First-principles data

Au3Cu [P4/mmm], (110) surface, 4.1 Å film
functional: rev-vdW-DF2
remark: doubtful: it includes the strain energy of another functional's geometry
surface formation energy: 1.33 J m⁻²

wurtzite InP [No. 186], neutral In vacancy defect (VIn), 36-atom supercell
functional: HSE06+D3(BJ)
remark: doubtful
total magnetization of the cell: 3 μB

W2Se3Te [P3m1], P substituting for Te, 25% P
functional: LDA
calculated widest DOS gap near the Fermi level EF: 0.624 eV
calculated energy of the lowest unoccupied state relative to the highest occupied state: 0.000 eV

CdSn3O4, Al-on-Sn substitution (AlSn) (site 1 of 2) in a sheet, dopant: Al, 8.33%
functional: PBEsol
remark: doubtful: the average over energy may be far from the value at the Fermi level itself, and can even change the other way
DOS within ~0.4 eV of EF: 0.128 states/eV per atom

WSeTe [No. 187], neutral Te vacancy defect (VTe), 24-atom supercell, elemental reference states
functional: rev-vdW-DF2
formation energy E_f: 2.13 eV

In3As2Sb [No. 156], Sn-on-Sb substitution (SnSb), 1/4 substitution
functional: r²SCAN+rVV10
remark: doubtful: the moment doesn't fit the electron count, so bands are partly filled on this k-mesh
total magnetization of the cell: 0.667 μB
largest single-site spin moment (m_max): 0.189 μB

Mg2CdZnS2O2 [No. 6]
functional: MACE-MPA-0 (machine-learned potential)
shear modulus (VRH average): 26.99 GPa
Hill-averaged Young's modulus: 71.96 GPa
maximum zone-centre vibrational frequency of the computational cell: 515.4 cm⁻¹
alloy formation enthalpy from the Pm parent compounds Mg2CdZnO4 and Mg2CdZnS4: 38.91 meV/atom
ν (Hill average): 0.333
aggregate compressional wave velocity VP: 5.345 km s⁻¹

ordered W0.5Mo0.5O3 [No. 31], 2D sheet, 2-layer-thick film
functional: HSE06@PBE
electron affinity: 6.97 eV

ordered PbSe0.6Te0.4 (100) [No. 12], slab thickness = 12.7 Å
functional: PET-OMat-S (machine-learned potential)
surface formation energy: 0.29 J m⁻²

TiGeSi [No. 22]
functional: PBE
unit-cell parameter a: 4.934 Å
b: 8.470 Å
unit-cell parameter c: 8.698 Å
crystallographic density Dx: 5.430 g/cc
mean nearest-neighbour distance: 2.596 Å
min. internuclear distance: 2.594 Å

β-Y2Si2O7 [C2/m]
functional: PET-MAD-S 1.6 (machine-learned potential)
V/N: 13.0 Å^3/atom
experiment: volume = 12.91 Å³/atom (100 K, diffraction)

β-Ga2Se3 [Cc]
functional: PET-OMat-S (machine-learned potential)
V/N: 26.2 Å^3/atom
experiment: volume = 24.56 Å³/atom (diffraction)

tetragonal BaFe2As2 (100) [No. 139], slab thickness = 7.9 Å
functional: PBE
remark: doubtful
surface formation energy: 1.14 J m⁻²

C54 TiSi2 (001) [No. 70], slab thickness = 10.6 Å
functional: PBE
WF: 3.68 eV
experiment: TiSi2 (Fddd): work function = 4.53 eV (photoemission in ultrahigh vacuum)

Ta2PdS6 [No. 12], 2D sheet, 2-layer-thick film
functional: PBEsol
remark: doubtful: the k-mesh, or the interpolation on it, may be too coarse
DOS within ~0.2 eV of EF: 0.153 states/eV per atom

ordered Ge0.75Si0.25 (11-20) [No. 160], 8.0 Å thick hydrogen-passivated film
functional: PBE
electron affinity: 3.41 eV